DFT results

PBEsol run on Pd (space group Fm-3m), (110) surface, 4.1 Å film finished: computed band gap = 0.00 eV [observed: bulk Pd (Fm-3m): band gap 0 eV (a metal, no gap)]
PBEsol run on (100)-oriented monoclinic Al2CuPt surface (space group P21, No. 4), 9.5 Å thick film finished: computed band gap = 0.00 eV
HSE06@PBE run on rhombohedral GaAlO3 (space group R-3, No. 148) finished: computed band gap = 5.24 eV [observed: GaAlO3 (alloy, R-3c): band gap 6.45 eV (film, XPS energy-loss onset)]
AM05 run on orthorhombic ZnCd3Te4 (space group Amm2, No. 38) finished: computed band gap = 0.84 eV